Calculated properties

Formula	Symmetry	Case	Theory	Remark	Result	expt.
BaSrTi2O6	Fm-3m, #225	-1.5% [111] uniaxial strain	PET-OMat-S (machine-learned potential)	-	volume 12.6 Å³/atom	-
Sn3C2Ge	P3m1	-	DFT-PBE	-	density of states within about 0.4 eV of the Fermi level 0.189 states/eV per atom	-
Tl2LiScF6	Fm-3m, #225	external pressure of 6 GPa	DFT-r2SCAN	doubtful	hole mass (harmonic mean over directions) 1.710 m_e	-
InGaSc2N4	R3m, #160	(0001) biaxial strain, ε∥ = +3%, ε⊥ = 0	DFT-PBE	-	hole mass (harmonic mean over directions) 0.506 m_e; energy relative to the unstrained cell 24.04 meV/atom; mean in-plane stress, positive in tension 8.604 GPa	-
Mg2SSe	R3m	-	CHGNet 0.3.0+D3(BJ) (machine-learned potential)	-	bulk modulus 44 GPa	-
Ta3C2Si	P63/mmc, #194	ε_biax = -1.5% in the (0001) plane	DFT-r2SCAN	-	density of states within about 0.4 eV of the Fermi level 0.418 states/eV per atom; energy relative to the unstrained cell 5.447 meV/atom; mean in-plane stress, positive in tension -4.359 GPa	-
Ge7C	P-43m, #215	-	PET-MAD-S 1.6 (machine-learned potential)	-	energy of formation 0.29 eV/atom	-
SrAl2ZrO6	P4/mmm, #123	external pressure of 9 GPa	DFT-PBEsol	-	mean electron mass 0.57 m_e	-
ZrSi4C5	P3m1, #156	-	GFN1-xTB (tight binding)	doubtful	hole mass (harmonic mean over directions) 2.025 m_e	-
TiZrSe2Te2	Pm, #6	lattice parameters set to TiPtSe2Te2 values	PBE+D3(BJ)	-	mean distance to the nearest neighbour 2.622 Å; mean distance from the Zr site to its 6 nearest neighbours 2.736 Å	-
hexagonal CsCdBr3	-	+1% [11-20] uniaxial strain	DFT-PBE	-	lowest optical phonon at the zone centre (negative if imaginary) 13.77 cm⁻¹; mean electronic relative permittivity 3.252; long-wavelength refractive index (mean over directions) 1.803	unstrained CsCdBr3 (P63/mmc): refractive index 1.76 (at 1000 nm, quoted in a review table)
Al2Se3	R-3c, #167	lattice parameters set to Al2S3 values	DFT-PBEsol	-	mean distance to the nearest neighbour 2.371 Å; mean distance from the Se site to its 4 nearest neighbours 2.413 Å	-
Zr3N	R-3c, #167	-	MACE-MPA-0 (machine-learned potential)	-	energy of formation -0.94 eV/atom	-
ZrTi3O8	C222, #21	+2% [001] uniaxial strain	DFT-PBE	-	mean electron mass 0.68 m_e	-
SiSn	R-3m	-	DFT-PBEsol	-	density of states within about 0.2 eV of the Fermi level 0.243 states/eV per atom	-
Al4P3As	Amm2, #38	ε_biax = -2.4% in the (001) plane	DFT (LDA)	-	longest distance from As to its first shell of neighbours 2.401 Å; strain normal to the (001) plane 2.417 %	-
Y3SiF5	P-62m	-	optB88-vdW	doubtful: it includes the strain energy of another functional's geometry	energy of formation -3.34 eV/atom	-
CsRbNaScF6	P4/nmm, #129	-	DFT-r2SCAN	doubtful: it includes the strain energy of another functional's geometry	energy relative to the F-43m order -3.333 meV/atom	-
NaInF4	R-3m	-	B3LYP	-	calculated band gap 6.63 eV	-
Te2SnO6	P21/c, #14	-	DFT-PBEsol	-	density 4.989 g/cm³; mean distance to the nearest neighbour 1.916 Å; lattice constant a 5.548 Å; lattice constant b 6.952 Å; lattice constant c 9.739 Å; β of the conventional cell 123.6 °	-
TiSiC2	P3m1, #156	lattice parameters set to HfSiC2 values	DFT-PBEsol	-	calculated band gap 1.09 eV	-
Zr2N2S	P63/mmc	at 1.5 GPa	DFT-PBEsol	-	lattice constant a 3.584 Å; lattice constant c 12.67 Å; density 5.716 g/cm³; mean distance to the nearest neighbour 2.249 Å; shortest distance from S to its first shell of neighbours 2.784 Å; longest distance from S to its first shell of neighbours 3.094 Å	Zr2N2S (P63/mmc) at ambient pressure: a = 3.602, c = 12.817 Å (powder, diffraction)
TaNbS8	P422, #89	-	PET-MAD-S 1.6 (machine-learned potential)	-	energy of formation -0.70 eV/atom	-
antiperovskite Ca3SnO	Pm-3m	-	MACE-MPA-0 (machine-learned potential)	-	shear modulus (Hill average) 44.41 GPa; Young's modulus (Hill average) 107.2 GPa; elastic constant C11 105.7 GPa; elastic constant C12 38.32 GPa; elastic constant C44 53.42 GPa	-
SiGe	P3m1, #156	-	GFN1-xTB (tight binding)	-	volume 23.2 Å³/atom	-
HfSSe	P3m1, #156	-	GW (G0W0@PBE)	-	calculated band gap 1.29 eV	-
Na2LiAsO4	P-6m2	-	revPBE	-	volume 12.9 Å³/atom	-
Ag3Cu3Sn2	Pm, #6	-	PET-OMat-S (machine-learned potential)	-	lowest optical phonon at the zone centre (negative if imaginary) 49.80 cm⁻¹	-
Pb3SnRu2O9	P4/mmm, #123	-	DFT-HSE06	-	calculated band gap 0.00 eV	-
Si3CSn2	P3m1, #156	ε_biax = +4.5% in the (0001) plane	DFT (LDA)	-	density of states within about 0.2 eV of the Fermi level 0.082 states/eV per atom; energy relative to the unstrained cell 42.40 meV/atom; mean in-plane stress, positive in tension 7.157 GPa	-
Y2ScInN4	P2/m, #10	-	DFT (LDA)	-	hole mass (harmonic mean over directions) 0.386 m_e	-
NaVF5	Pnma	-	DFT-r2SCAN	-	net moment 0.14 μB/atom	-